Calculated properties

| compound | space group | case | functional | calculated band gap [eV] | observed |
|---|---|---|---|---|---|
| Mo₂WTe₆ (molybdenum tungsten telluride) | - | nanosheet | LAK | 1.3 | - |
| intermetallic AgCd | - | slab model of the (112̄0) surface, ~8 Å thick | PBEsol | 0.0 | - |
| CdO (cadmium oxide) | #136 | - | PBEsol | 0.0 | CdO (phase not stated): band gap = 0.84 eV (low-temperature data where available) |
| (112̄0) Lu₂PBi surface | #166 | film 8.0 angstroms in thickness | PBEsol | 0.0 | - |
| Ag₂CuSb (silver copper antimonide) | #31 | (100) facet, film 9.2 angstroms in thickness | PBE+D3(BJ) | 0.0 | - |
| SrCl₂ (strontium chloride) | #58 | (100) facet, film 6.6 angstroms in thickness | PBEsol | 5.2 | bulk SrCl2 (Fm-3m): band gap = 7.5 eV (Cl K and L2) |
| (111) intermetallic NiCu₂ surface | #225 | film 19.0 angstroms in thickness | PBE | 0.0 | - |
| hexagonal ZrRuP | - | - | WC | 0.0 | band gap = 0 eV (hexagonal ZrRuSi type (ordered Fe2P), a metal, no gap) |